First-principles data

1. ZnInAsSe (R3m): a search for surface states (r2SCAN+rVV10) calculated gap at the face 0.62 eV
2. Gd2FeNi (P6_3/mmc): r2SCAN formation energy -0.1 eV/atom
3. Sr2Ga2O5(101) slab (Pbca): r2SCAN surface energy 1.1 J/m2
4. CsZn4P3 (P4/mmm): r2SCAN calculated band gap 0.4 eV
5. LuMoO4 (P-1): HSE06 calculated least direct gap 2.09 eV, density 7.33 g/cm³, energy above competing phases 86 meV/atom
6. Na2SbBr5 (C2), (110) surface: r2SCAN+rVV10 surface energy 0.2 J/m2
7. CuHg2GaS4 (Cm): HSE06 volume 23 Å³/atom
8. S4N2 (P42nm): r2SCAN+rVV10 magnetic moment 0.0 μB/atom
9. K2PdF5(110) slab (Cmcm): HSE06, as a correction to r2SCAN+rVV10 (remark: about 2.1 eV more on a face of like energy) ionisation energy by HSE06 5.30 eV, electron affinity by HSE06 at the most stable face 2.34 eV
10. K2TiS3 (C2/c): r2SCAN+rVV10 shear modulus 12.6 GPa, Young's modulus 33.2 GPa
11. HgCd3O4 (Pmn21): r2SCAN formation energy -0.9 eV/atom
12. CeIrSi3 (I4mm): r2SCAN largest atomic moment 0.82 μB, magnetisation 0.00 T, size of the spin polarisation at Fermi level 0.00 %, lead of parallel spins over the best other order -8 meV per magnetic atom
13. CaMg7Zn8Si16As32 (I-4): r2SCANh calculated band gap with spin-orbit coupling 1.87 eV, density 4.12 g/cm³, energy above competing phases 36 meV/atom
14. rucklidgeite (PbBi2Te4), (0001) facet: r2SCAN+rVV10 ionization potential 5.7 eV
15. Mg2Ni6B (Fm-3m): r2SCAN+rVV10 formation energy -0.2 eV/atom
16. MgNb2O6 (P21/c): r2SCAN formation energy -2.9 eV/atom [experiment: MgNb2O6 (Pbcn): formation enthalpy -2576 kJ/mol, or -2.966 eV/atom (powder, DSC heat of reaction of MgO with Nb2O5)]